Simulation summary

perovskite potassium trifluorozincate; r²SCANh (remark: of the electrons alone, at long wavelengths); refractive index n 1.49; double refraction 0.000; vs measured: refractive index 1.53 (at 589 nm)
BaNd2Ti3O10 [P2_1/m, monoclinic]; r²SCANh (remark: it relaxed far from the starting structure; of the electrons alone, at long wavelengths); refractive index n 2.15; double refraction 0.0698
BaSm2Ti4O12 [Pm, monoclinic]; RPBE (remark: of the electrons alone, at long wavelengths); refractive index n 2.37; double refraction 0.105
CaSnSiO5 [C2/c, monoclinic]; r²SCANh (remark: of the electrons alone, at long wavelengths); refractive index n 1.76; double refraction 0.0456; vs measured: refractive index 1.784 (malayaite, at 589 nm, single value given for biaxial mineral)
c-boron nitride; r²SCANh (remark: of the electrons alone, at long wavelengths); refractive index n 2.09; double refraction 0.000; vs measured: refractive index 2.1 (zincblende, 300 K); BN (hexagonal layered (hBN), P63/mmc): size of the birefringence 0.9 (single crystal, at 250 nm, optically negative, imaging spectroscopic ellipsometry)
brown phase BaNd2CuO5; HSE06+D3 (remark: of the electrons alone, at long wavelengths); refractive index n 2.11; double refraction 0.0221
spinel CdCr2O4 [Fd-3m], on the r2SCAN+U structure; r²SCAN+U with independent particles and r²SCAN+U's gap, at long wavelengths; refractive index n 2.24; double refraction 0.000
cristobalite-type BPO4 [I-4], on the r2SCAN structure; r²SCAN with independent particles and HSE06's gap, at long wavelengths; refractive index n 1.58; double refraction 0.0125; vs measured: refractive index 1.597 (high-cristobalite type, at 589 nm, mean index), size of the birefringence 0.0056 (at 589 nm)
zinc-blende ZnSe [F-43m]; revPBE (remark: of the electrons alone, at long wavelengths); refractive index n 2.69; double refraction 0.000; vs measured: refractive index 2.4 (mean value)
cubic barium difluoride; revPBE+D3 (remark: of the electrons alone, at long wavelengths); refractive index n 1.52; double refraction 0.000; vs measured: refractive index 1.472 (powder, at 589 nm, grain immersion)
xenotime terbium orthophosphate; r2SCAN meta-GGA (remark: of the electrons alone, at long wavelengths); refractive index n 1.77; double refraction 0.101; vs measured: refractive index 1.866 (at 589 nm, along c)
akermanite dicalcium magnesium disilicate, on the r2SCAN+D4 structure; r2SCAN meta-GGA (remark: of the electrons alone, at long wavelengths); refractive index n 1.66; double refraction 0.00822; vs measured: refractive index 1.633 (akermanite, single crystal, at 589 nm, single listed index), size of the birefringence 0.006 (åkermanite)
sodium iodide (NaI) [Fm-3m, cubic], on the r2SCAN+rVV10 structure; r²SCAN+rVV10 with independent particles and G0W0's gap, at long wavelengths; refractive index n 1.75; double refraction 0.000; vs measured: refractive index 1.775 (Tl-activated)
γ-cuprous bromide [F-43m, cubic]; PBE+D3 (remark: of the electrons alone, at long wavelengths); refractive index n 2.49; double refraction 0.000; vs measured: refractive index 2.117 (at 589.3 nm)
danburite (CaSi2B2O8), on the r2SCAN+rVV10 structure; r2SCAN meta-GGA (remark: of the electrons alone, at long wavelengths); refractive index n 1.65; double refraction 0.00447; vs measured: refractive index 1.633 (danburite, at 589 nm), size of the birefringence 0.006 (danburite, single crystal, at 589 nm, approximate, yellow natural gem)
LiNb3O8 [P21/c]; r²SCAN0 (remark: of the electrons alone, at long wavelengths); refractive index n 2.13; double refraction 0.0862
orthorhombic perovskite neodymium scandium oxide; DFT-LDA (remark: of the electrons alone, at long wavelengths); refractive index n 2.23; double refraction 0.0600; vs measured: NdScO3 (Pnma): refractive index 2.15 (film, ellipsometry at 400 nm)
B1 lithium bromide; PBE+D3 (remark: of the electrons alone, at long wavelengths); refractive index n 1.88; double refraction 0.000; vs measured: refractive index 1.78 (rocksalt, single crystal)
zircon-type yttrium vanadate, on the r2SCAN+rVV10 structure; r2SCAN meta-GGA (remark: of the electrons alone, at long wavelengths); refractive index n 1.99; double refraction 0.187; vs measured: refractive index 1.97 (at 800 nm), size of the birefringence 0.2225 (single crystal, at 633 nm, 298 K)
zirconium triselenide (ZrSe3) [P2_1/m, monoclinic]; r2SCAN meta-GGA (remark: of the electrons alone, at long wavelengths); refractive index n 2.93; double refraction 0.802
wurtzite GaN [P63mc], on the r2SCAN+rVV10 structure; r2SCAN meta-GGA (remark: of the electrons alone, at long wavelengths); refractive index n 2.32; double refraction 0.0347; vs measured: refractive index 2.33
rutile manganese difluoride; RPBE (remark: of the electrons alone, at long wavelengths); refractive index n 1.64; double refraction 0.00864; vs measured: refractive index 1.476 (rutile, single crystal), size of the birefringence 0.029 (at 632 nm)
thenardite (anhydrous sodium sulfate), on the r2SCAN structure; HSE06 hybrid DFT (remark: on the structure from r²SCAN, of the electrons alone, at long wavelengths); refractive index n 1.47; double refraction 0.0146; vs measured: refractive index 1.477 (thenardite, at 589 nm), size of the birefringence 0.013 (thenardite)
carobbiite (potassium fluoride); r²SCAN+D3 (remark: of the electrons alone, at long wavelengths); refractive index n 1.40; double refraction 0.000; vs measured: refractive index 1.361 (NaCl type, at 589 nm, 291 K)
layered perovskite lanthanum dititanate [P2_1, monoclinic]; DFT-LDA (remark: of the electrons alone, at long wavelengths); refractive index n 2.41; double refraction 0.116
olivine lithium magnesium orthophosphate; B3LYP (remark: of the electrons alone, at long wavelengths); refractive index n 1.59; double refraction 0.0174
α-niobium(IV) oxide [I4_1/a, tetragonal]; revPBE+D3 (remark: of the electrons alone, at long wavelengths); refractive index n 3.54; double refraction 0.256
zinc telluride (ZnTe); r2SCAN meta-GGA (remark: of the electrons alone, at long wavelengths); refractive index n 2.80; double refraction 0.000; vs measured: refractive index 3.01 (cubic, point group -43m, single crystal, at 616 nm)
spinel disodium molybdate; r2SCAN meta-GGA (remark: of the electrons alone, at long wavelengths); refractive index n 1.67; vs measured: refractive index 1.714 (powder, at 589 nm, grain immersion)
BaCuB2O5 [C2, monoclinic]; HSE06+D3 (remark: of the electrons alone, at long wavelengths); refractive index n 1.72; double refraction 0.178
beta-dimagnesium silicide; PBE+D3 (remark: of the electrons alone, at long wavelengths); refractive index n 3.86; double refraction 0.000; vs measured: refractive index 3.65
KDP-type ADA; B3LYP (remark: of the electrons alone, at long wavelengths); refractive index n 1.53; double refraction 0.0762; vs measured: refractive index 1.577 (tetragonal, at 589 nm, in the basal plane)